Computed values

Task: estimate the HSE06 result for In₄HgP₄Se (R3m, no. 160).
Answer: computed lowest direct bandgap 1.038 eV

Task: estimate the PBEsol result for Mg₅Hg₃S₇Se (P3m1, no. 156) (remark: without LO-TO splitting).
Answer: highest phonon wavenumber at q = 0 (without LO–TO splitting) 388 cm^-1

Q: What does PBEsol give for WSc₆O₁₂ (R3̄, no. 148) (+2% uniaxial strain along [1-100])?
A: The volume per atom is 11.3 Å3/atom.
Experiment gives unstrained WSc6O12 (R-3) a volume of 11.64 Å³/atom (diffraction).

Task: estimate the r2SCAN result for AgPd₄La (F4̄3m, no. 216).
Answer: E_form -0.57 eV per atom

Task: estimate the r2SCAN result for HgCd₂ZnLa₄Si₄ (C2, no. 5) (at 1.5 GPa).
Answer: unit-cell edge length a 6.159 angstrom, cell length b 15.18 angstrom, lattice constant c 6.156 angstrom, density 6.687 g/cc, mean nearest-neighbour distance 2.742 angstrom and shortest Si–neighbor distance in the first coordination shell 2.390 angstrom

Q: What does r2SCAN give for 4H-metallic silver (P6₃/mmc, no. 194) (-2% uniaxial strain along [11-20])?
A: The near-Fermi-level density of states (DOS, window half-width ≈ 0.2 eV) is 0.262 states/eV per atom, the average Fermi velocity is 14.46 10⁵ m/s, the strain-induced change in total energy is 1.925 meV atom⁻¹ and the uniaxial stress (+ tensile, − compressive) is -2.403 GPa.

Task: estimate the LDA result for a 2D sheet of ReMo₂WS₈ (+2% uniaxial strain along a shortest lattice vector).
Answer: work function Φ 4.40 eV

Task: estimate the SevenNet-0 (machine-learned potential) result for SnIn₂PbO₆ (R3̄, no. 148).
Answer: elastic modulus C44 22.09 GPa, VRH Poisson's ratio 0.306, longitudinal wave speed c_L in a polycrystal 4.463 km s⁻¹, polycrystalline shear wave velocity 2.361 km s⁻¹ and Debye temperature from elastic wave velocities 309.4 K

Task: estimate the r2SCAN result for Al₃Ga₂AsSb₄ (Cm, no. 8) (-2% uniaxial strain along [010]) (remark: doubtful).
Answer: CBM effective mass 0.16 m_e

Task: estimate the PET-MAD-S 1.6 (machine-learned potential) result for MoW₄TaN₆ (P6̄m2, no. 187).
Answer: lowest optical phonon frequency at Γ (imaginary shown as negative) 41.85 cm^-1

Q: What does r²SCAN+D3(BJ) give for C2N2O6S2 (C2/c) (at 6 GPa)?
A: The d_max from N to its first coordination shell is 1.276 angstrom and the volume strain ε_V is -17.87 %.

Q: What does PBEsol give for PdCo₂La₆ (P3̄1m, no. 162) (remark: without LO-TO splitting)?
A: The highest phonon wavenumber at q = 0 (without LO–TO splitting) is 152 cm^-1.

Q: What does HSE06 give for Tl4MnSnF12 (R-3m) (at 6 GPa)?
A: The magnetic moment per atom is 0.17 μB per atom.

Q: What does PBEsol give for Ta₄BaO₆ (P4/mmm, no. 123)?
A: The compression modulus is 221 GPa.

Q: What does r2SCAN give for VNbHf₂N₄ (Cm, no. 8)?
A: The near-Fermi-level density of states (DOS, window half-width ≈ 0.4 eV) is 0.248 states/eV per atom.

Task: estimate the TM result for CoAg6Al (P4/mmm).
Answer: computed bandgap 0.00 eV

Task: estimate the PBEsol result for BiSnPS6 (R3).
Answer: E_form -0.20 eV per atom

Task: estimate the r²SCANh result for Bi₄As₂Se₃ (P3̄m1, no. 164) (+1.5% uniaxial strain along [1-100]).
Answer: computed lowest direct bandgap 0.889 eV

Q: What does HSE06 give for monoclinic magnesium wolframate?
A: The volume per atom is 10.9 Å3/atom.
Experimentally, it has a volume of 11.00 Å³/atom (diffraction).

Task: estimate the SevenNet-0 (machine-learned potential) result for Al₁₂NbHf₃ (Im3̄m, no. 229) (remark: without LO-TO splitting).
Answer: highest phonon wavenumber at q = 0 (without LO–TO splitting) 292 cm^-1

Task: estimate the LAK result for Ga₂BaP₂O₇ (R32, no. 155) (on the lattice of BaGa2B2O7) (remark: doubtful: a control may not isolate what it is meant to, or may not be quite as described).
Answer: directional harmonic mean hole mass ⟨1/m_h*⟩⁻¹ 1.750 m_e

Q: What does optPBE-vdW give for CdNi5 (Cmmm)?
A: The near-Fermi-level density of states (DOS, window half-width ≈ 0.2 eV) is 1.407 states/eV per atom, the DOS spin polarization near E_F is -66.00 % and the maximum local spin moment is 0.439 μB.

Q: What does HSE06 give for LaZrNbO6 (P-31c) (on the lattice of LaTiNbO6)?
A: The CBM effective mass is 1.53 m_e.

Task: estimate the PBEsol result for Sc2Ni9Ga (P4/mmm) (+2.4% biaxial strain in the (001) plane, other dimensions held) (remark: doubtful: the run may have ended in a false, metastable or unconverged electronic or spin state).
Answer: magnetic moment per atom 0.00 μB per atom